First-principles data

cubic ZnSc3O [Pm-3m] | SevenNet-l3i5 (machine-learned potential) | volume per atom: 16.8 A^3/atom
Au4Ag [C2/m] | PBEsol | volume per atom: 16.9 A^3/atom
Zr8OsRu [P-1] | BEEF-vdW | volume per atom: 20.9 A^3/atom
zircon-type CrHoO4 | MACE-MPA-0 (machine-learned potential) | volume per atom: 13.5 A^3/atom; vs measured: volume 13.21 Å³/atom (diffraction)